DFT results

As measured, Mn2Sn (P63/mmc) has a volume of 15.48 Å³/atom (diffraction). According to PET-OMat-S (machine-learned potential), tetragonal Mn₂Sn (P4/nmm, No. 129) has a cell volume per atom of 16.7 Å^3/atom.
According to HSE06+BSE, trigonal InNH₂ (P3m1, No. 156) has a RI at 589 nm (incl. excitons) of 2.259.
According to r2SCAN+rVV10, monoclinic InGaSSe (C2/m, No. 12) has a direction-averaged hole mass m_h (harmonic mean) of 0.430 mₑ.
According to PET-OMat-S (machine-learned potential), monoclinic ordered ScAl₀.₂₅Ga₀.₇₅ (Cm, No. 8) has a cell volume per atom of 20.1 Å^3/atom.
At the GGA-PBEsol level, InGa4Al3N8 (R3m) shows a CBM effective mass of 0.21 mₑ.
According to optB88-vdW, rhombohedral MgZn₂Sc₂O₆ (R3m, No. 160) has a formation enthalpy of -3.00 eV/atom.
At the GGA-PBEsol level, Zr2Ti2SiGe (Imma) shows a formation enthalpy of -0.83 eV/atom.
At the HSEsol level, tetragonal NaAgGa₂Te₄ (I4̄, No. 82) shows a calculated minimum direct band gap of 1.627 eV.
According to BEEF-vdW, hexagonal BaMg₃Se₄ (P6₃/mmc, No. 194) has a formation enthalpy of -1.39 eV/atom.
According to r2SCAN meta-GGA, orthorhombic GaAsO₄ (Cmmm, No. 65) (on the lattice of AlAsO4) has a mean NN distance of 1.807 Å and a ⟨d_NN⟩ (Ga site, 6-fold coordination) of 1.914 Å.
At the MACE-MPA-0 (machine-learned potential) level, Ag4SiGeS6 (Cm) shows a formation enthalpy of -0.27 eV/atom.
According to GGA-PBEsol, NiAg2In (I4/mmm) (on the lattice of AuAg2In) (remark: doubtful) has a mean magnitude of the group velocity on the Fermi surface of 7.355 10⁵ m/s.
According to SevenNet-0 (machine-learned potential), CdZn3Se3Te (P3m1) (+1.5% uniaxial strain along [11-20], other dimensions held) has a ΔE vs. the undeformed cell of 1.152 meV per atom and a σ_uniaxial (tensile > 0) of 0.935 GPa.
According to MACE-MPA-0 (machine-learned potential), tetragonal Nb₆WPt (I4/mmm, No. 139) (remark: without LO-TO splitting) has an ω_max(Γ) of 230 1/cm.
At the GW (G₀W₀@r2SCAN) level, orthorhombic ZnHOF (Pmn2₁, No. 31) shows a calculated minimum direct band gap of 5.875 eV.
At the GGA-PBEsol level, Ca3EuSn8 (P-3m1) shows a formation enthalpy of -0.49 eV/atom.
At the GGA-PBEsol level, tetragonal MgZn₂SSe₂ (I4̄m2, No. 119) shows a bulk modulus B_0 of 63 GPa.
At the WC level, cubic InAl₂Sn (Fm3̄m, No. 225) (on the lattice of InGa2Sn) shows a calculated energy gap of 0.00 eV.
According to PET-OMAD-S (machine-learned potential), cubic Zr₄BN₃ (Pm3̄m, No. 221) has a formation enthalpy of -1.65 eV/atom.
At the GGA-PBEsol level, beta-MoGe2 (I4/mmm) shows a minimum optical phonon frequency ω_min at the Γ point (imaginary modes negative) of 192.1 1/cm.
According to HSE06 hybrid DFT, tetragonal TiMoVCrC₂ (P4mm, No. 99) has a cell volume per atom of 10.9 Å^3/atom.
At the SG4 level, orthorhombic Ag₂HgGeSe₂Te₂ (Fmm2, No. 42) (-3% uniaxial strain along [100]) shows a ΔE vs. the undeformed cell of 2.715 meV per atom and a σ_uniaxial (tensile > 0) of -1.012 GPa.
According to HSE03, tetragonal ZrS (P4/nmm, No. 129) (+2% biaxial strain in the (001) plane) (remark: doubtful) has a mean magnitude of the group velocity on the Fermi surface of 5.667 10⁵ m/s and a ΔE vs. the undeformed cell of 7.325 meV per atom.
According to MS1, Zr6Cr3IrPt2 (Cmmm) has a N(E) within ~0.4 eV of E_F of 0.693 states/eV per atom, a spin polarisation in the vicinity of the Fermi level of -47.61 % and a maximum site-projected spin moment of 1.422 μ_B.